Calculated properties

MgIn2Te4 (space group I-4) was studied in G₀W₀@r²SCAN, where its calculated band gap by G0W0 equals 2.36 eV.
chalcopyrite LiAlTe2 was studied in G₀W₀@r²SCAN, where its calculated band gap by G0W0 equals 3.72 eV.
Within G₀W₀@r²SCAN, MgAl2O4 spinel (space group Fd-3m) is found to have a calculated band gap by G0W0 of 8.80 eV.
Within G₀W₀@r²SCAN, Zr3TiO8 (space group I-42m) is found to have a calculated band gap by G0W0 of 5.52 eV.
Within G₀W₀@r²SCAN, Bi3O2Se3 (space group I4/mmm) is found to have a calculated band gap by G0W0 of 1.03 eV.
beta-Ba2TiO4 was studied in G₀W₀@r²SCAN, where its calculated band gap by G0W0 equals 6.45 eV.
Within G₀W₀@r²SCAN, Hg4I7Br (space group P-1) is found to have a calculated band gap by G0W0 of 2.53 eV.
InTaF6 (space group Fm-3m) was studied in G₀W₀@r²SCAN, where its calculated band gap by G0W0 equals 7.62 eV.
Dy3NTe3 (space group P21/c) was studied in G₀W₀@r²SCAN (remark: 4f levels left out), where its calculated band gap by G0W0 equals 2.18 eV.
AlAsO3 (space group R-3) was studied in G₀W₀@r²SCAN, where its calculated band gap by G0W0 equals 6.48 eV.
Within G₀W₀@r²SCAN, MgGa2GeN4 (space group I-42m) is found to have a calculated band gap by G0W0 of 3.81 eV.
K4CdO3 (space group Cc) was studied in G₀W₀@r²SCAN, where its calculated band gap by G0W0 equals 3.20 eV.
Experiment gives LiGaSe2 (Pna21) a band gap of 3.57 eV. orthorhombic LiGaSe2 (atoms: as cut) was studied in G₀W₀@r²SCAN, where its calculated band gap by G0W0 equals 3.83 eV.
As measured, Ba0.25Sr0.75TiO3 (alloy, Pm-3m) has a band gap of 3.4 eV (film, UV-vis spectrophotometry). BaSr3Ti4O12 (space group Im-3m) was studied in G₀W₀@r²SCAN, where its calculated band gap by G0W0 equals 3.62 eV.
Within G₀W₀@r²SCAN, CdZn2S3 (space group Cc) is found to have a calculated band gap by G0W0 of 3.15 eV.
Experimentally, B (β-rhombohedral, R-3m) has a band gap of 1.5 eV (approximate). Within G₀W₀@r²SCAN, alpha-B (space group R-3m) is found to have a calculated band gap by G0W0 of 2.11 eV.
Within G₀W₀@r²SCAN, wurtzite-derived BeSiN2 (atoms: as cut) is found to have a calculated band gap by G0W0 of 7.41 eV.
In experiments on SrAl2O4 (P21), the optical gap is 6.5 eV (onset of fundamental absorption in VUV spectra). SrAl2O4 (space group P21) was studied in G₀W₀@r²SCAN, where its calculated band gap by G0W0 equals 7.39 eV.
Within G₀W₀@r²SCAN, SrAu2O4 (space group I41/a) is found to have a calculated band gap by G0W0 of 3.35 eV.
Within G₀W₀@r²SCAN, Sn4TeS3 (space group Pmn21) is found to have a calculated band gap by G0W0 of 0.84 eV.
Within G₀W₀@r²SCAN, BiSe2 (space group C2/m) is found to have a calculated band gap by G0W0 of 1.08 eV.
Within G₀W₀@r²SCAN, AsN9 (space group P21/c) is found to have a calculated band gap by G0W0 of 5.80 eV.
Within G₀W₀@r²SCAN, InGa2AlO6 (space group Pna21) (atoms: as cut) is found to have a calculated band gap by G0W0 of 4.97 eV.
Within G₀W₀@r²SCAN, Y3ScO6 (space group R-3) is found to have a calculated band gap by G0W0 of 6.85 eV.